{"compound": "ScInN₂", "space_group": "R3̄m, no. 166", "system": "+2% equibiaxial strain in (0001), other strain components zero", "method": "DFT (PBEsol)", "remark": "without LO-TO splitting", "highest Γ-point phonon frequency [cm-1]": 549}
{"compound": "B2 RuAl", "space_group": "Pm3̄m, no. 221", "system": "uniaxially strained by +1.6% along [001], zero transverse strain", "method": "DFT (PBE)", "remark": "without LO-TO splitting", "highest Γ-point phonon frequency [cm-1]": 301}
{"compound": "γ-CuBr", "space_group": "F-43m", "lab value": "highest zone-centre phonon 135 cm⁻¹ (77 K, inelastic neutron scattering)", "method": "r2SCAN meta-GGA", "remark": "without LO-TO splitting", "highest Γ-point phonon frequency [cm-1]": 133}
{"compound": "NbCu", "space_group": "P6̄m2, no. 187", "method": "MACE-MPA-0 (machine-learned potential)", "remark": "without LO-TO splitting", "highest Γ-point phonon frequency [cm-1]": 193}
{"compound": "tetragonal SiS₂", "lab value": "SiS2 (bulk chain structure of edge-sharing tetrahedra, Ibam): highest zone-centre phonon 630 cm⁻¹ (Raman)", "method": "SevenNet-l3i5 (machine-learned potential)", "remark": "without LO-TO splitting", "highest Γ-point phonon frequency [cm-1]": 504}
{"compound": "hexagonal-diamond Ge", "system": "+1.5% equibiaxial strain in (0001), other strain components zero", "lab value": "unstrained Ge (4-layer polytype, P63/mmc): highest zone-centre phonon 299 cm⁻¹ (powder, Raman)", "method": "SevenNet-l3i5 (machine-learned potential)", "remark": "without LO-TO splitting", "highest Γ-point phonon frequency [cm-1]": 215}
{"compound": "LaB₆", "space_group": "Pm3̄m, no. 221", "system": "under 6 GPa", "lab value": "LaB6 (Pm-3m) at ambient pressure: highest zone-centre phonon 1258 cm⁻¹ (single crystal, A1g mode, highest of the Raman-active modes, Raman scattering)", "method": "DFT (PBEsol)", "remark": "without LO-TO splitting", "highest Γ-point phonon frequency [cm-1]": 1350}
{"compound": "rutile GeO₂", "space_group": "P4₂/mnm, no. 136", "system": "+2% (100) biaxial strain", "lab value": "unstrained GeO2 (rutile-type, P42/mnm): highest zone-centre phonon 873 cm⁻¹ (300 K, micro-Raman spectroscopy)", "method": "DFT (PBE)", "remark": "without LO-TO splitting", "highest Γ-point phonon frequency [cm-1]": 763}
{"compound": "wurtzite SiC", "system": "uniaxially strained by -1.5% along [0001], zero transverse strain", "lab value": "unstrained SiC (3-layer polytype, F-43m): highest zone-centre phonon 795 cm⁻¹ (Raman)", "method": "WC", "remark": "without LO-TO splitting", "highest Γ-point phonon frequency [cm-1]": 849}
{"compound": "hcp Y", "method": "DFT (PBEsol)", "remark": "without LO-TO splitting", "highest Γ-point phonon frequency [cm-1]": 156}
{"compound": "cubic SrSnO3", "space_group": "Pm-3m", "method": "DFT (PBEsol)", "remark": "without LO-TO splitting", "highest Γ-point phonon frequency [cm-1]": 691}
{"compound": "Al₃P₂As", "space_group": "P3m1, no. 156", "system": "-0.5% uniaxial deformation along [0001]", "method": "DFT (PBEsol)", "remark": "without LO-TO splitting", "highest Γ-point phonon frequency [cm-1]": 436}
{"compound": "GeSSe", "space_group": "C2/m, no. 12", "method": "rev-vdW-DF2", "remark": "without LO-TO splitting", "highest Γ-point phonon frequency [cm-1]": 330}
{"compound": "Y2BiO2", "space_group": "I4/mmm", "system": "+1.5% biaxial strain in the (001) plane", "method": "DFT-LDA", "remark": "without LO-TO splitting", "highest Γ-point phonon frequency [cm-1]": 540}
{"compound": "LuAlP2", "space_group": "P3m1", "system": "on the lattice of ScAlP2", "method": "DFT (PBEsol)", "remark": "without LO-TO splitting", "highest Γ-point phonon frequency [cm-1]": 430}
{"compound": "RuNiAl₂", "space_group": "P4/mmm, no. 123", "system": "+0.8% (001) biaxial strain", "method": "DFT (PBEsol)", "remark": "without LO-TO splitting", "highest Γ-point phonon frequency [cm-1]": 397}
{"compound": "ScPb₂VO₆", "space_group": "P4/mmm, no. 123", "method": "PET-OMat-S (machine-learned potential)", "remark": "without LO-TO splitting", "highest Γ-point phonon frequency [cm-1]": 705}
{"compound": "Mg2Pb2SeTe3", "space_group": "Fmm2", "method": "PET-OMAD-S (machine-learned potential)", "remark": "without LO-TO splitting", "highest Γ-point phonon frequency [cm-1]": 258}
{"compound": "In₃PSb₂", "space_group": "I4̄m2, no. 119", "method": "MACE-MPA-0 (machine-learned potential)", "remark": "without LO-TO splitting", "highest Γ-point phonon frequency [cm-1]": 274}
{"compound": "Zr2NbSiO8", "space_group": "Cmmm", "method": "MACE-MPA-0 (machine-learned potential)", "remark": "without LO-TO splitting", "highest Γ-point phonon frequency [cm-1]": 735}
{"compound": "MgCdZn2S4", "space_group": "Pm", "method": "PET-OMAD-S (machine-learned potential)", "remark": "without LO-TO splitting", "highest Γ-point phonon frequency [cm-1]": 370}
{"compound": "La₄PdCoO₈", "space_group": "C2/m, no. 12", "method": "MACE-MPA-0 (machine-learned potential)", "remark": "without LO-TO splitting", "highest Γ-point phonon frequency [cm-1]": 700}
{"compound": "RuSi2", "space_group": "Fm-3m", "method": "DFT (PBEsol)", "remark": "without LO-TO splitting", "highest Γ-point phonon frequency [cm-1]": 268}
{"compound": "ZnSnN₂", "space_group": "R3m, no. 160", "method": "DFT (PBEsol)", "remark": "without LO-TO splitting", "highest Γ-point phonon frequency [cm-1]": 622}
{"compound": "Pb₂ZnH₆", "space_group": "I4/mmm, no. 139", "method": "DFT (PBEsol)", "remark": "without LO-TO splitting", "highest Γ-point phonon frequency [cm-1]": 1309}
{"compound": "Ba₂LaTaO₆", "space_group": "R3̄, no. 148", "system": "+4.5% (0001) biaxial strain", "method": "DFT (PBE)", "remark": "without LO-TO splitting", "highest Γ-point phonon frequency [cm-1]": 699}
{"compound": "VMoN₂", "space_group": "P6̄m2, no. 187", "method": "PET-OMAD-S (machine-learned potential)", "remark": "without LO-TO splitting", "highest Γ-point phonon frequency [cm-1]": 622}
{"compound": "BN", "space_group": "P6̄m2, no. 187", "lab value": "BN (hexagonal, AA' stacking, P63/mmc): highest zone-centre phonon 1366 cm⁻¹ (Raman spectroscopy)", "method": "GFN1-xTB (tight binding)", "remark": "without LO-TO splitting", "highest Γ-point phonon frequency [cm-1]": 1255}
{"compound": "Sb₃As", "space_group": "R3̄m, no. 166", "system": "-1.5% (0001) biaxial strain", "method": "DFT (PBE)", "remark": "without LO-TO splitting", "highest Γ-point phonon frequency [cm-1]": 180}
{"compound": "WMoS4", "system": "sheet, +0.75% biaxial strain in its plane", "method": "DFT (PBEsol)", "remark": "without LO-TO splitting", "highest Γ-point phonon frequency [cm-1]": 456}
{"compound": "MoCoAl₁₀", "space_group": "R3̄, no. 148", "method": "EAM (force field)", "remark": "doubtful: it relaxed to a cell whose proportions differ from the given one's by over 8%; without LO-TO splitting", "highest Γ-point phonon frequency [cm-1]": 298}
{"compound": "Al3Sn", "space_group": "Pm-3n", "system": "on the lattice of Zr3Sn", "method": "DFT (PBEsol)", "remark": "without LO-TO splitting", "highest Γ-point phonon frequency [cm-1]": 281}